Simulation summary

At the DFT-r2SCAN level, fcc Co shows a net magnetic moment μ of 1.85 μB/atom. Experiment gives it a saturation moment per atom of 1.75 μB (fcc).

At the DFT-PBE level, CrZn2Te3 (space group Imm2) (at 6 GPa) shows a net magnetic moment μ of 0.67 μB/atom.

According to DFT-PBEsol, Ni3Co5SiGe3 (space group P3m1, No. 156) (P = 8 GPa) has a net magnetic moment μ of 0.09 μB/atom.

At the DFT (LDA) level, HfTi2MnO6 (space group R3, No. 146) (remark: doubtful) shows a net magnetic moment μ of 0.30 μB/atom.

At the DFT-PBE level, SnCuO3 (space group R-3, No. 148) (remark: not the ground state) shows a net magnetic moment μ of 0.00 μB/atom.

According to r2SCAN+rVV10, FeLi2P2S6 (space group P312, No. 149) has a net magnetic moment μ of 0.36 μB/atom.

According to RPBE, CuCo (space group P-6m2, No. 187) (uniaxially strained by -1% along [11-20]) has a net magnetic moment μ of 0.80 μB/atom.

At the DFT (LDA) level, TiRuSr2O6 (space group P4/mmm, No. 123) (ε_biax = +1.6% in the (001) plane, all other strains zero) (remark: doubtful) shows a net magnetic moment μ of 0.02 μB/atom.

According to DFT-PBE, TaTiO4 (space group P-4m2, No. 115) (in the YTaO4 lattice) has a net magnetic moment μ of 0.15 μB/atom.

At the WC level, RuPbO3 (space group R3m, No. 160) (remark: not the ground state) shows a net magnetic moment μ of 0.29 μB/atom.

According to DFT (LDA), MnSe (space group P63/mmc) (remark: not the ground state) has a net magnetic moment μ of 1.48 μB/atom.

At the DFT-PBEsol level, MnNa4SiF12 (space group R-3m, No. 166) shows a net magnetic moment μ of 0.17 μB/atom.

At the DFT-r2SCAN level, FePdCo2 (space group P21/m, No. 11) shows a net magnetic moment μ of 1.72 μB/atom.

At the DFT-PBEsol level, FePt2Mn (space group P4/mmm) (remark: not the ground state) shows a net magnetic moment μ of 1.65 μB/atom.

According to DFT-HSE06, Ta2Mn2O7 (space group Fd-3m, No. 227) (under biaxial strain of +1.6% in the (001) plane) (remark: not the ground state) has a net magnetic moment μ of 0.91 μB/atom.

According to DFT-HSE06, CuPb2TeO6 (space group I4/m, No. 87) (under biaxial strain of +1% in the (001) plane) has a net magnetic moment μ of 0.10 μB/atom.

According to PBE+U, AuCoAsO4 (space group P21/c) has a net magnetic moment μ of 0.00 μB/atom.

According to DFT-PBEsol, FeCoNi (space group P3m1) (-1% uniaxial strain along [0001]) has a net magnetic moment μ of 1.54 μB/atom. As measured, unstrained Fe0.3333Co0.3333Ni0.3333 (alloy, Fm-3m) has a saturation moment per atom of 1.7 μB (5 K, SQUID magnetometry).

According to DFT-PBE, GaFe3Zr2 (space group P63/mmc, No. 194) has a net magnetic moment μ of 0.60 μB/atom.

According to DFT-PBE, FeNiAs6 (space group C2/m) has a net magnetic moment μ of 0.00 μB/atom.

At the DFT-PBE level, MnN (space group Fm-3m) (remark: not the ground state) shows a net magnetic moment μ of 1.44 μB/atom.

At the DFT-PBEsol level, Fe2Ga (space group Cmmm) (at 6 GPa) shows a net magnetic moment μ of 0.00 μB/atom.

At the DFT (LDA) level, InMg2Mn (space group Fm-3m, No. 225) shows a net magnetic moment μ of 0.98 μB/atom.

According to DFT-r2SCAN, VCuAgF6 (space group P42nm, No. 102) has a net magnetic moment μ of 0.11 μB/atom.